First-principles data

Calculations on Br3Cu2Tl (Cmcm) with HSEsol yield a volume per atom of 26.4 Å³ per atom.
With r²SCAN+U, we obtain for Cs2TlCoF6 (Fm-3m) a volume per atom of 19.2 Å³ per atom.
Calculations on CsMoCl4 (C2/m) with r²SCAN+U+rVV10 yield a volume per atom of 27.6 Å³ per atom.
With HSE, we obtain for AgBeAlTe3 (Cc) a volume per atom of 27.7 Å³ per atom.
Calculations on MnSe (R32) with GGA-PBE yield a volume per atom of 19.6 Å³ per atom. In the lab, MnSe (P63mc) shows a volume of 24.70 Å³/atom (diffraction).
Calculations on CuK2NbS4 (Fddd) with r²SCANh yield a volume per atom of 26.5 Å³ per atom. When it is measured, the volume is 26.50 Å³/atom (diffraction).
With r²SCAN, we obtain for HfO4Sr2 (Cmce) a volume per atom of 15.2 Å³ per atom.
With r²SCAN, we obtain for Gd2In3Pt15 (R-3m) a volume per atom of 16.7 Å³ per atom.